First-principles data

Q: What does PBE give for rutile nickelous fluoride (+1.6% biaxial strain in the (001) plane, other dimensions held)?
A: The electron effective mass is 2.15 m₀.

Task: estimate the PBEsol result for HgZnPI (Pmm2) (-2% biaxial strain in the (001) plane).
Answer: cell length a 4.028 angstrom, b 4.339 angstrom, lattice constant c 6.300 angstrom, ρ 6.392 g cm⁻³, average nearest-neighbor distance 2.446 angstrom and shortest Zn nearest-neighbour distance 2.302 angstrom

Q: What does PBE give for potassium tin bromide (KSn2Br5) (I4/mcm)?
A: The formation enthalpy is -1.13 eV atom⁻¹.

Q: What does AM05 give for potassium scandium cobalt oxide (KScCo2O6) (P4/mmm)?
A: The N(E) within ~0.2 eV of E_F is 0.580 states/eV per atom, the spin polarisation in the vicinity of the Fermi level is -2.94 % and the maximum local spin moment is 0.870 μ_B.

Q: What does r²SCAN give for dilithium oxide (Li2O) (Pn-3m)?
A: The calculated direct band gap is 3.779 eV.

Task: estimate the LDA result for Pb2TeS (R-3m).
Answer: VRH shear modulus G 31.05 GPa, polycrystalline Young's modulus (Hill) 78.59 GPa, elastic constant C11 96.79 GPa, elastic constant C12 29.60 GPa and elastic constant C13 43.51 GPa

Q: What does PBEsol give for bismuth scandium oxide (BiScO3) (Pnma) (-1.5% uniaxial strain along [100])?
A: The electron effective mass is 0.57 m₀.

Q: What does PBEsol give for thorium iridium silicide (ThIr2Si2) (P4/nmm) (+1.5% biaxial strain in the (001) plane) (remark: without LO-TO splitting)?
A: The ω_max(Γ) is 441 cm⁻¹.

Task: estimate the r²SCAN result for Hg3S2Se (P3m1) (remark: without LO-TO splitting).
Answer: ω_max(Γ) 275 cm⁻¹

Task: estimate the GFN1-xTB (tight binding) result for InGa3O6 (Cm) (-3% biaxial strain in the (010) plane, other dimensions held).
Answer: strain energy E_s 19.02 meV per atom and mean in-plane stress σ_∥ (positive = tensile) -9.162 GPa

Task: estimate the PBE result for Zr3AlC2 MAX phase.
Answer: ρ 5.603 g cm⁻³, average nearest-neighbor distance 2.417 angstrom, cell length a 3.338 angstrom, lattice constant c 19.95 angstrom and mean first-shell distance at the Zr site 2.326 angstrom
Experiment gives Zr3AlC2 (P63/mmc) a density of 5.77 g/cm³ (theoretical density from lattice parameters) and a = 3.33, c = 19.95 Å.

Q: What does HSE06 give for HfSi5N8 (Pm)?
A: The calculated direct band gap is 4.261 eV.

Q: What does PET-MAD-S 1.6 (machine-learned potential) give for hafnium molybdenum carbide (Hf2Mo2C3) (R3m) (+3% biaxial strain in the (11-20) plane, other dimensions held)?
A: The strain energy E_s is 34.16 meV per atom and the mean in-plane stress σ_∥ (positive = tensile) is 13.37 GPa.

Task: estimate the PET-MAD-S 1.6+D3(BJ) (machine-learned potential) result for yttrium scandium aluminum nitride (Y6ScAlN8) (C2/m).
Answer: wavenumber of the lowest-lying optical phonon at the Brillouin zone centre (negative if imaginary) -97.33 cm⁻¹

Q: What does r²SCAN give for tantalum vanadium oxide (TaVO5) (P2_1/m) (-3% biaxial strain in the (010) plane) (remark: doubtful)?
A: The electron effective mass is 3.68 m₀.

Q: What does LDA give for indium scandium nitride (InScN2) (P3m1)?
A: The wavenumber of the lowest-lying optical phonon at the Brillouin zone centre (negative if imaginary) is 122.7 cm⁻¹.

Task: estimate the HSE06@PBE result for Cd5ZnS3Se3 (P3m1).
Answer: calculated energy gap 1.49 eV

Q: What does PBE give for Pb5C3Ge2 (R3m)?
A: The mean atomic volume is 24.0 Å³ per atom.

Task: estimate the PBE result for Bi3P (Cm).
Answer: formation enthalpy 0.09 eV atom⁻¹

Q: What does PBE give for Pt3Cu (Pmmm)?
A: The mean atomic volume is 14.8 Å³ per atom.

Task: estimate the GFN1-xTB (tight binding) result for C3Si2 (R3m) (-2% biaxial strain in the (11-20) plane).
Answer: mean atomic volume 10.0 Å³ per atom

Task: estimate the PBE result for gallium sesquioxide (Ga2O3) (R3m) (on the lattice of Al2O3) (remark: without LO-TO splitting).
Answer: ω_max(Γ) 840 cm⁻¹
In the lab, Ga2O3 (C2/m) shows a highest zone-centre phonon of 767 cm⁻¹ (at room temperature, by Raman scattering, on a single crystal).

Q: What does PET-OMAD-S+D3(BJ) (machine-learned potential) give for magnesium telluride (MgTe) (Fm-3m) (+1% uniaxial strain along [111])?
A: The strain energy E_s is 0.502 meV per atom and the axial stress under uniaxial loading (tensile positive) is 0.667 GPa.

Q: What does rSCAN give for AuPdIn8 intermetallic (C222) (remark: doubtful: it includes the strain energy of another functional's geometry)?
A: The formation enthalpy is -0.19 eV atom⁻¹.